DFT results

formula	space group	system	measured	method	remark	result
Si₀.₆Y₀.₄O₁.₁N₀.₄₇ on 4H-SiC	-	-	-	r2SCAN with hybrid band edges	a learned potential made the glass; this method failed a lab check: barrier for electrons	ΔE_c (Si₀.₆Y₀.₄O₁.₁N₀.₄₇ relative to 4H-SiC) 1.88 eV
ZnPS₃/ZrS₂ heterobilayer	-	-	-	r2SCAN+rVV10	-	interlayer binding energy 13.7 meV/Å²; vdW gap width 3.46 Å; interface dipole -0.0686 eV
CaAg(001)/BAs(111)B interface, fit 2	-	-	-	r2SCAN+rVV10	this method failed a lab check: work of separation	work of separation W_sep 1.88 J m⁻²
Fm-3m Au(111) on Fm-3m CdF2(111)	-	-	-	r2SCAN+rVV10 with HSE06 band edges	this method failed a lab check: a barrier's change between two metals on one substrate	n-type Schottky barrier height 1.18 eV; p-type Schottky barrier height 4.05 eV
OsPt on amorphous HfO2	-	-	-	r2SCAN	a learned potential made the glass	Φ_m,vac (separated metal slab) 5.11 eV; unrelaxed interfacial separation energy per unit area 1.81 J m⁻²
RbF(100)/CsF(100) interface	-	-	-	r2SCAN+rVV10	-	work of separation W_sep 0.191 J m⁻²; minimum atom–atom distance between film and substrate 3.08 Å; interface dipole 0.408 eV
MoS₂ monolayer on a NbSe₂ electrode	-	-	-	r2SCAN+rVV10 with HSE06 band edges	this method failed a lab check: a barrier's change between two contacts, against spectra	n-type Schottky barrier height 1.40 eV; p-type Schottky barrier height 0.678 eV
Sr₂ZnN₂(001) with an In(110) overlayer	-	-	-	r2SCAN+rVV10 with HSE06 band edges	this method failed a lab check: a barrier's change between two metals on one substrate	n-type Schottky barrier height 0.458 eV; p-type Schottky barrier height 1.16 eV
BaSnF₆(011̄2) with an InP(110) overlayer	-	-	-	r2SCAN+rVV10 with HSE06 band edges	-	valence-band offset (InP minus BaSnF₆) 4.94 eV; conduction-band offset (InP minus BaSnF₆) -1.42 eV
Pt(110)/LaTaO₄(100) interface	-	-	-	r2SCAN+rVV10	this method failed a lab check: work of separation	work of separation W_sep 1.75 J m⁻²
Zr₂Si(101)/TiO₂(110) (P4₂/mnm) interface	-	-	-	r2SCAN+rVV10	this method failed a lab check: work of separation	work of separation W_sep 2.43 J m⁻²
YGe₃(010)/AlGaAs₂(001) [zincblende (100)] interface	-	-	-	r2SCAN+rVV10	this method failed a lab check: work of separation	work of separation W_sep 2.02 J m⁻²
δ-Cr	-	-	Cr (bcc, Im-3m): bulk modulus 160 GPa	r2SCAN	-	compression modulus 275 GPa
Pd(111)/AlN(112̄0) interface	-	-	-	r2SCAN+rVV10	-	minimum atom–atom distance between film and substrate 2.10 Å; interface dipole 0.701 eV
Bi₂Se₃(0001)/V₂O₅(001) interface	-	-	-	r2SCAN+rVV10	-	work of separation W_sep 0.226 J m⁻²; minimum atom–atom distance between film and substrate 2.97 Å; interface dipole -1.52 eV
tetragonal ZrOsB	I4₁md, #109	-	-	r2SCAN	-	total magnetic moment per atom 0.00 μB per atom
BaMoO₄(001) with a CaF₂(110) overlayer	-	-	-	r2SCAN+rVV10 with HSE06 band edges	-	valence-band offset (CaF₂ minus BaMoO₄) -1.74 eV; conduction-band offset (CaF₂ minus BaMoO₄) 2.22 eV
A15 Cr₃Si	-	-	shear modulus 137 GPa, Young's modulus 350 GPa	r2SCAN	-	shear modulus G 160 GPa; modulus of elasticity 353 GPa
WB(001)/δ-NbN(100) interface	-	-	-	r2SCAN+rVV10	-	work of separation W_sep 3.98 J m⁻²; minimum atom–atom distance between film and substrate 2.44 Å; work function of WB minus that of NbN 1.37 eV
GaSb(110)/PbSe(110) interface	-	-	-	r2SCAN+rVV10	-	work of separation W_sep 0.919 J m⁻²; minimum atom–atom distance between film and substrate 2.50 Å; interface dipole 0.501 eV
YNiSb(110) with a BaF₂(110) overlayer	-	-	-	r2SCAN+rVV10 with HSE06 band edges	-	valence-band offset (BaF₂ minus YNiSb) -5.62 eV; conduction-band offset (BaF₂ minus YNiSb) 2.81 eV
HfW₂(100)/ZnSiAs₂(100) interface	-	-	-	r2SCAN+rVV10	this method failed a lab check: work of separation	work of separation W_sep 3.76 J m⁻²
trigonal SiO₂(011̄1)/BeF₂(101̄0) interface	-	-	-	r2SCAN+rVV10	-	minimum atom–atom distance between film and substrate 1.47 Å
Zr3P	Pnma	(121) surface	-	r2SCAN	-	specific surface energy 1.90 J m⁻²
cubic VCo₃	Pm3̄m, #221	-	-	r2SCAN	-	compression modulus 223 GPa
(Al,W)O_x-inserted amorphous SiO₂/HfO₂ (inserted cations: 75% Al, 25% W)	-	-	-	r2SCAN	a learned potential made the glass	ΔV_th 0.065 V; Δt (thickness added to the stack) 2.55 Å; E_form per cation w.r.t. crystalline oxide 0.353 eV
orthorhombic La₂Co₃Si₅	Ibam, #72	-	-	r2SCAN	the magnetic order is undecided	largest atom-resolved magnetic moment 0.95 μB; net magnetization 0.00 T; abs(P(E_F)) 0.00 %; energetic preference for ferromagnetism over the lowest-lying alternative ordering -1 meV per magnetic atom
tetragonal SiO₂	I4̄2d, #122	-	SiO2 (P42/mnm): optical gap 8.75 eV (single crystal, 290 K, optical absorption threshold)	HSE06	-	calculated smallest valence-to-conduction band separation at the same k-point 7.71 eV
SrTiO₃(100) with a TaIr₃(100) overlayer	-	-	-	r2SCAN+rVV10 with HSE06 band edges	this method failed a lab check: a barrier's change between two metals on one substrate	n-type Schottky barrier height 0.336 eV; p-type Schottky barrier height 3.00 eV
P63/m Nb3Te4(11-20) on P-3m1 SnS2(0001)	-	-	-	r2SCAN+rVV10	-	minimum atom–atom distance between film and substrate 2.28 Å; interface dipole -0.912 eV
ZnO(112̄0) (wurtzite structure) covered by Mo(110)	-	-	-	r2SCAN+rVV10	this method failed a lab check: a work of adhesion's change between two substrates	work of separation W_sep 2.41 J m⁻²; interfacial work of adhesion (bounded above by 2γ of the metal) 2.41 J m⁻²; Young–Dupré contact angle 107 °
Os(101̄0)/δ-NbN(100) interface	-	-	-	r2SCAN+rVV10	-	work of separation W_sep 4.03 J m⁻²; minimum atom–atom distance between film and substrate 2.25 Å; work function of Os minus that of NbN 2.11 eV